{"formula": "Pb₂HfTiO₆", "sg": "Pmm2, no. 25", "xc": "PBEsol", "remark": "doubtful", "electron effective mass m* [m₀]": 0.91}
{"formula": "copper chromium disulfide", "sg": "R3m, no. 160", "case": "+2% (0001) biaxial strain", "measured": "unstrained CuCrS2 (layered rhombohedral R3m): a = 3.48, c = 18.68 Å (powder XRD)", "xc": "PBEsol", "a-axis lattice constant [Å]": 3.532, "c-axis lattice parameter [Å]": 17.88, "volumetric mass density [g/cm^3]": 4.635, "average nearest-neighbor distance ⟨dNN⟩ [Å]": 2.268, "d_min(S–first shell) [Å]": 2.180, "longest S–neighbour distance in the first coordination sphere [Å]": 2.484}
{"formula": "Sr2CuTeO6", "sg": "I4/m", "case": "+0.8% biaxial strain in the (001) plane", "measured": "unstrained Sr2CuTeO6 (I4/m): volume = 12.49 Å³/atom (diffraction)", "xc": "r2SCAN", "V/N [Å³/atom]": 12.6}
{"formula": "W2Mn3Si", "sg": "P63/mmc", "case": "no spin", "xc": "PBEsol", "DOS near EF (about ±0.4 eV) [states/eV per atom]": 1.536, "energy referenced to the solution from a ferromagnetic initial guess [meV per Mn atom]": 67.60}
{"formula": "B₂PSb", "sg": "P3m1, no. 156", "xc": "PBEsol", "V/N [Å³/atom]": 14.6}
{"formula": "Li₃Fe₃MnO₈", "sg": "R3̄m, no. 166", "xc": "r2SCAN", "maximum local spin moment [Bohr magnetons]": 4.110}
{"formula": "orthorhombic ruthenium ditelluride", "case": "+3.6% uniaxial strain parallel to [100]", "measured": "RuTe2 (Pnnm): a = 5.292, b = 6.404, c = 4.012 Å (on the paper's own axes); unstrained RuTe2 (pyrite, Pa-3): density = 9.066 g/cm³", "xc": "PBE", "a-axis lattice constant [Å]": 5.558, "unit cell dimension b [Å]": 6.452, "c-axis lattice parameter [Å]": 4.025, "volumetric mass density [g/cm^3]": 8.198, "average nearest-neighbor distance ⟨dNN⟩ [Å]": 2.669, "d_min(Te–first shell) [Å]": 2.669}
{"formula": "TiPt₂S₂Se₄", "case": "two-dimensional structure, uniaxial Δa/a0 = +2%, with a the shortest lattice vector", "xc": "GFN1-xTB (tight binding)", "computed band gap [eV]": 0.56}
{"formula": "L12 HfRh₃", "case": "-1.2% (001) biaxial strain", "xc": "r2SCAN", "remark": "without LO-TO splitting", "maximum zone-center phonon frequency (no LO-TO splitting) [cm⁻¹]": 216}
{"formula": "K₂CaH₂Br₂", "sg": "P4/mmm, no. 123", "xc": "PBE+D3(BJ)", "remark": "without LO-TO splitting", "maximum zone-center phonon frequency (no LO-TO splitting) [cm⁻¹]": 1107}
{"formula": "w-boron arsenide", "measured": "BAs (cubic (zinc blende), F-43m): band gap = 1.82 eV (single crystal, 300 K, UV-visible absorption)", "xc": "PBE0@PBE", "computed band gap [eV]": 2.40}
{"formula": "SnGe", "sg": "P63mc", "case": "+1.6% uniaxial strain along [11-20]", "xc": "r2SCAN", "E_strain [meV per atom]": 2.164, "tension-positive uniaxial stress [GPa]": 1.492}